Within r²SCAN+rVV10, LiBaP (space group No. 194) is found to have a V/N of 25.4 A^3/atom.
Within r²SCAN+rVV10, In16As15P (space group I-43m) is found to have a V/N of 27.9 A^3/atom.
Zr5Bi (space group No. 12) was studied in DFT (r2SCAN), where its V/N equals 23.4 A^3/atom.
Within DFT (r2SCAN), Mg7Fe(O2)8 (space group No. 148) is found to have a V/N of 9.5 A^3/atom.
Tl2CdGeTe4 (space group No. 121) was studied in hybrid DFT (HSE06), where its V/N equals 32.9 A^3/atom. Experimentally, it has a volume of 31.08 Å³/atom (175 K, diffraction).
Within hybrid DFT (HSE06), Na2LaIO6 (space group No. 148) is found to have a V/N of 13.8 A^3/atom.
Nd3Pd5Sn5 (space group No. 12) was studied in DFT (r2SCAN), where its V/N equals 21.8 A^3/atom.
Within DFT (r2SCAN), La3Mg2Pd3In (space group Amm2) is found to have a V/N of 24.1 A^3/atom.